Within SevenNet-0 (machine-learned potential), Ca₂Li₂Br₅Cl (P1) is found to have a volume of 28.4 Å³ per atom.
Sr2HgGe (I4/mmm) was studied in WC, where its volume equals 28.8 Å³ per atom.
Within PET-OMAD-S (machine-learned potential), SnPb₅S₂Te₄ (Pm) (-1.2% biaxial strain in the (100) plane) is found to have a volume of 30.0 Å³ per atom.
Within HSE06, barium sulfide (BaS) (R3m) is found to have a volume of 32.7 Å³ per atom. Experiment gives BaS (Fm-3m) a volume of 32.58 Å³/atom (diffraction).
Within PET-OMat-S (machine-learned potential), L21 Co₂MnGe (at 5 GPa) is found to have a volume of 11.5 Å³ per atom.
Within LDA, gallium selenide (Ga₂Se₃) (I4₁md) (+1.2% biaxial strain in the (001) plane) is found to have a volume of 27.5 Å³ per atom. When unstrained Ga2Se3 (Cc) is measured, the volume is 24.56 Å³/atom (diffraction).
Within PBEsol, MgMnPt₂ intermetallic (Pmmm) (at 3 GPa) is found to have a volume of 14.5 Å³ per atom.
Within PBEsol, LuYPAsO₈ (I4̄m2) is found to have a volume of 12.2 Å³ per atom.
Within PBEsol, Sc₃HfZr₂Ni₆ intermetallic (C2/m) (+1% biaxial strain in the (001) plane) is found to have a volume of 15.6 Å³ per atom.
PtNi3O6 (R3) (+1% biaxial strain in the (0001) plane) was studied in r2SCAN, where its volume equals 9.8 Å³ per atom.
Within HSE06+D3(BJ), hafnium tin telluride (HfSnTe₄) (C2/m) is found to have a volume of 29.3 Å³ per atom.
Within LDA, SiGe4C (P3m1) (at 6 GPa) is found to have a volume of 16.9 Å³ per atom.